First-principles data

GdIr2Ga2 in I4/mmm, -1% uniaxial strain along [001]; PET-OMat-S (machine-learned potential); mean atomic volume: 18.3 Å3/atom
Hg$_2$MgS$_5$SeZn$_3$ in Cm, No. 8; PET-OMAD-S (machine-learned potential); mean atomic volume: 22.1 Å3/atom
ordered In$_{0.25}$Ga$_{0.5}$Al$_{0.25}$As in Amm2, No. 38; DFT (PBEsol); mean atomic volume: 24.1 Å3/atom
Cu$_4$Ni$_2$Sb$_3$Sn$_3$ in R32, No. 155; r2SCAN meta-GGA; mean atomic volume: 18.2 Å3/atom
BaTiO3 in R-3; MACE-MPA-0 (machine-learned potential); mean atomic volume: 14.7 Å3/atom; vs experiment: BaTiO3 (R3m): volume 12.83 Å³/atom (diffraction)
ordered In$_{0.25}$Ga$_{0.75}$As in Pmm2, No. 25, ε$_{biax}$ = -1% in the (010) plane; GFN1-xTB (tight binding); mean atomic volume: 24.0 Å3/atom
hafnon (HfO$_4$Si), uniaxially strained by +1% along [001]; r2SCAN meta-GGA; mean atomic volume: 10.8 Å3/atom; vs experiment: unstrained HfO4Si (I41/amd): volume 10.73 Å³/atom (diffraction)
delafossite PdCoO2 in R-3m, +2.4% biaxial strain in the (0001) plane; vdW-DF2; mean atomic volume: 11.8 Å3/atom
ordered Cd$_{0.2}$Mg$_{0.4}$Zn$_{0.4}$S$_{0.2}$Te$_{0.8}$ in Cm, No. 8; DFT (PBEsol); mean atomic volume: 29.1 Å3/atom
KRhSe2 in R3m, +1.5% biaxial strain in the (0001) plane; HSE12; mean atomic volume: 23.2 Å3/atom
Sn3GeO8 in P-4m2, at 5 GPa; r2SCAN meta-GGA; mean atomic volume: 12.5 Å3/atom
CdMnS$_2$ in Pmm2, No. 25; MACE-MPA-0 (machine-learned potential) (remark: not the ground state); mean atomic volume: 24.1 Å3/atom
GaSi3C3N in Pm; BEEF-vdW; mean atomic volume: 10.7 Å3/atom
Na3F2Cl in P-3m1; PET-MAD-S 1.6 (machine-learned potential); mean atomic volume: 15.1 Å3/atom
Ba$_2$O$_6$RuSr in I4/m, No. 87; SevenNet-l3i5 (machine-learned potential) (remark: not the ground state); mean atomic volume: 16.1 Å3/atom
Ni2PtTe6 in R-3; PET-OMAD-S (machine-learned potential); mean atomic volume: 22.7 Å3/atom
CNTa$_2$V$_2$ in Imm2, No. 44; DFT (PBEsol); mean atomic volume: 12.3 Å3/atom
La$_2$NSc$_2$Si$_2$ in I4/mmm, No. 139; PET-MAD-S 1.6 (machine-learned potential); mean atomic volume: 21.7 Å3/atom
RhSi$_2$ in I4/mcm, No. 140; DFT-LDA; mean atomic volume: 13.7 Å3/atom
Sc3NiCu2 in Cmmm, at 4 GPa; DFT (PBEsol); mean atomic volume: 15.5 Å3/atom
AsB$_6$P$_3$Sb$_2$ in P1, No. 1; r2SCAN meta-GGA; mean atomic volume: 13.9 Å3/atom
Ba2Sn3O8 in C2/m; r2SCAN meta-GGA; mean atomic volume: 16.2 Å3/atom
ordered Cd$_{0.8}$Mg$_{0.2}$Se$_{0.8}$Te$_{0.2}$ in Imm2, No. 44; r2SCAN+rVV10; mean atomic volume: 29.2 Å3/atom
AgHg$_2$SScSe$_3$ in Cm, No. 8; PET-OMat-S+D3(BJ) (machine-learned potential); mean atomic volume: 27.2 Å3/atom
GaNY$_3$ in Pm$\bar{3}$m, No. 221, uniaxially strained by +0.8% along [001]; DFT (PBEsol); mean atomic volume: 20.8 Å3/atom
BaS$_3$Sr$_2$ in P$\bar{3}$m1, No. 164; r2SCAN+D3(BJ); mean atomic volume: 28.9 Å3/atom
TeZr$_2$ in P6$_3$/mmc, No. 194; DFT-LDA; mean atomic volume: 22.9 Å3/atom
FeMoV$_2$ in Fm$\bar{3}$m, No. 225; SevenNet-0 (machine-learned potential); mean atomic volume: 13.2 Å3/atom
As$_2$ScY in R$\bar{3}$m, No. 166; DFT (PBEsol); mean atomic volume: 21.8 Å3/atom
Cd$_3$HgMg$_2$Te$_6$ in P3m1, No. 156; AM05; mean atomic volume: 34.5 Å3/atom
rock-salt CSi; SevenNet-l3i5 (machine-learned potential); mean atomic volume: 8.3 Å3/atom; vs experiment: CSi (R3m): volume 10.35 Å³/atom (diffraction)
Pb$_7$S$_5$SeTe in R3m, No. 160; DFT (PBEsol); mean atomic volume: 27.1 Å3/atom